First-principles data

According to DFT-PBEsol, KLuS2 [R-3m] has a second-order elastic constant C33 of 85.10 GPa, a second-order elastic constant C44 of 30.84 GPa, an isotropic Poisson ratio (VRH) of 0.231, a v_L (polycrystal) of 4.380 km s⁻¹, a transverse wave speed c_T in a polycrystalline solid of 2.592 km s⁻¹ and a Debye temperature derived from elastic moduli of 296.3 K.
According to PBE+D3(BJ), 2H-SnS2 (ε_biax = +1% in the (0001) plane) has a second-order elastic constant C33 of 28.81 GPa, a second-order elastic constant C44 of 11.91 GPa, an E_strained − E_unstrained of 1.824 meV/atom, a direction-averaged in-plane stress σ_ip (positive for tension) of 1.435 GPa and an isotropic Poisson ratio (VRH) of 0.227. Measurements on unstrained SnS2 (2H (also labelled 1T), trigonal berndtite, P-3m1) find a C33 of 39 GPa (single crystal, 295 K, rho*v_L^2 from time-domain Brillouin scattering velocity).
At the DFT-PBEsol level, tetragonal CaRu2P2 [I4/mmm, #139] shows a second-order elastic constant C33 of 144.5 GPa, a second-order elastic constant C44 of 75.78 GPa, an isotropic Poisson ratio (VRH) of 0.208, a v_L (polycrystal) of 6.196 km s⁻¹, a transverse wave speed c_T in a polycrystalline solid of 3.762 km s⁻¹ and a Debye temperature derived from elastic moduli of 494.4 K.
At the DFT-PBEsol level, tetragonal Ru2GeHf [P4/mmm, #123] shows a second-order elastic constant C33 of 397.9 GPa, a second-order elastic constant C44 of 50.11 GPa, a polarization-averaged intraband plasma energy of 3.266 eV, an intraband plasma frequency ω_p (E ∥ ab) of 3.773 eV, an ω_p ∥ c of 1.879 eV and a mean ρ_0 × λ over crystal directions of 26.82 10⁻¹⁶ Ω m².
At the DFT-PBEsol level, chalcopyrite CuInTe2 (3 GPa) shows a second-order elastic constant C33 of 80.98 GPa, a second-order elastic constant C44 of 28.88 GPa, an isotropic Poisson ratio (VRH) of 0.357, a v_L (polycrystal) of 3.804 km s⁻¹, a transverse wave speed c_T in a polycrystalline solid of 1.795 km s⁻¹ and a Debye temperature derived from elastic moduli of 197.7 K. Measurements on CuInTe2 (I-42d) find a transverse speed of sound of 1.85 km/s (at room temperature, by ultrasonic pulse-echo, on a polycrystal). Measurements on CuInTe2 (I-42d) at ambient pressure find a longitudinal speed of sound of 3.516 km/s (polycrystal, 295 K, ultrasonic pulse-echo). Measurements on CuInTe2 (chalcopyrite, I-42d) at ambient pressure find a Debye temperature of 195 K. Measurements on CuInTe2 (I-42d) at ambient pressure find a Poisson's ratio of 0.313.
According to DFT-PBEsol, delafossite YCuO2 [R-3m, #166] has a second-order elastic constant C33 of 290.5 GPa, a second-order elastic constant C44 of 13.56 GPa and an isotropic Poisson ratio (VRH) of 0.376.
At the DFT-PBEsol level, rhombohedral B4C3 [R-3m, #166] shows a second-order elastic constant C33 of 660.5 GPa, a second-order elastic constant C44 of 68.27 GPa and an isotropic Poisson ratio (VRH) of 0.251.
At the DFT-PBEsol level, trigonal ScInGaN3 [P3m1, #156] (ε_biax = +0.75% in the (0001) plane) shows a second-order elastic constant C33 of 382.8 GPa, a second-order elastic constant C44 of 92.74 GPa, an E_strained − E_unstrained of 1.586 meV/atom, an isotropic Poisson ratio (VRH) of 0.281, a v_L (polycrystal) of 6.958 km s⁻¹ and a transverse wave speed c_T in a polycrystalline solid of 3.841 km s⁻¹.
According to DFT-PBEsol, trigonal BAlN2 [P3m1, #156] has a second-order elastic constant C33 of 640.1 GPa, a second-order elastic constant C44 of 120.3 GPa, an isotropic Poisson ratio (VRH) of 0.261, a Vickers hardness predicted by an empirical model of 21.71 GPa, a v_L (polycrystal) of 11.55 km s⁻¹ and a transverse wave speed c_T in a polycrystalline solid of 6.571 km s⁻¹.
According to DFT-PBEsol, TiNbAlC [P-6m2] has a second-order elastic constant C33 of 289.7 GPa, a second-order elastic constant C44 of 132.0 GPa, an isotropic Poisson ratio (VRH) of 0.212, a v_L (polycrystal) of 7.843 km s⁻¹, a transverse wave speed c_T in a polycrystalline solid of 4.742 km s⁻¹ and a Debye temperature derived from elastic moduli of 648.9 K.
At the DFT-r2SCAN level, Nb2W2C3 [I4/mmm] shows a second-order elastic constant C33 of 549.5 GPa, a second-order elastic constant C44 of 135.1 GPa, an isotropic Poisson ratio (VRH) of 0.262, a v_L (polycrystal) of 6.664 km s⁻¹, a transverse wave speed c_T in a polycrystalline solid of 3.786 km s⁻¹ and a Debye temperature derived from elastic moduli of 547.7 K.
At the DFT-PBEsol level, rhombohedral K2SrC2O6 [R-3m, #166] shows a second-order elastic constant C33 of 53.56 GPa, a second-order elastic constant C44 of 13.64 GPa, an isotropic Poisson ratio (VRH) of 0.311, a v_L (polycrystal) of 5.027 km s⁻¹, a transverse wave speed c_T in a polycrystalline solid of 2.631 km s⁻¹ and a Debye temperature derived from elastic moduli of 356.7 K.
At the DFT-PBEsol level, trigonal ScInAlN3 [P3m1, #156] shows a second-order elastic constant C33 of 439.0 GPa, a second-order elastic constant C44 of 111.9 GPa, an isotropic Poisson ratio (VRH) of 0.251, a v_L (polycrystal) of 8.033 km s⁻¹, a transverse wave speed c_T in a polycrystalline solid of 4.634 km s⁻¹ and a Debye temperature derived from elastic moduli of 695.8 K.
At the DFT-PBEsol level, tetragonal Ti2TaWN2 [P4mm, #99] shows a second-order elastic constant C33 of 283.5 GPa, a second-order elastic constant C44 of 99.81 GPa, an isotropic Poisson ratio (VRH) of 0.297, a v_L (polycrystal) of 5.876 km s⁻¹, a transverse wave speed c_T in a polycrystalline solid of 3.159 km s⁻¹ and a Debye temperature derived from elastic moduli of 458.3 K.
According to DFT (LDA), tetragonal ZnInGaSe4 [I-4, #82] has a second-order elastic constant C33 of 62.46 GPa, a second-order elastic constant C44 of 29.92 GPa, a highest phonon frequency at q = 0 for the cell used in the calculation of 259.6 cm⁻¹, a mixing enthalpy with respect to I-4 ZnIn2Se4 and I-4 ZnGa2Se4 of 0.969 meV/atom, an isotropic Poisson ratio (VRH) of 0.273 and a v_L (polycrystal) of 3.711 km s⁻¹.
At the DFT-PBEsol level, hexagonal TiWAlC [P6_3mc, #186] shows a second-order elastic constant C33 of 333.0 GPa, a second-order elastic constant C44 of 149.9 GPa, an isotropic Poisson ratio (VRH) of 0.211, a v_L (polycrystal) of 6.550 km s⁻¹, a transverse wave speed c_T in a polycrystalline solid of 3.963 km s⁻¹ and a Debye temperature derived from elastic moduli of 552.6 K.